Calculated properties

reidite (ZrSiO4) in I41/a, -0.75% biaxial strain in the (110) plane / DFT-HSE06 / volume: 10 Å3/atom; vs experimental value: unstrained ZrSiO4 (I41/a): volume = 10.09 Å³/atom (diffraction)
InSc2YN in P4/mmm / OFR2 / volume: 19 Å3/atom
GaTa2Cl6 in C2/m / r²SCAN+rVV10 / volume: 23 Å3/atom
Ba4TeSI2 in Cmmm / MACE-MPA-0 (machine-learned potential) / volume: 40 Å3/atom
PdTe2 in Pa-3, at 4 GPa / PET-OMAD-S (machine-learned potential) / volume: 23 Å3/atom; vs experimental value: PdTe2 (P-3m1) at ambient pressure: volume = 23.90 Å³/atom (113 K, diffraction)
VRu2O6 in P4_2/mnm / PET-OMat-S (machine-learned potential) (remark: doubtful: it relaxed to a cell whose proportions differ from the given one's by over 8%) / volume: 11 Å3/atom
SnPtCd in F-43m / DFT-HSE06 / volume: 22 Å3/atom
MnFeCo3Ni3 in C2/m / SevenNet-0 (machine-learned potential) / volume: 11 Å3/atom
HgInPd10Se2 in I4/mmm / DFT-r2SCAN / volume: 17 Å3/atom
MgCu4Zr in F-43m / HSE12 / volume: 15 Å3/atom
SnCu6 in R-3m, +2.25% biaxial strain in the (10-10) plane / DFT-PBEsol / volume: 13 Å3/atom
Ge2Sn3ZnO6 in P4mm, at 0.5 GPa / rVV10 / volume: 17 Å3/atom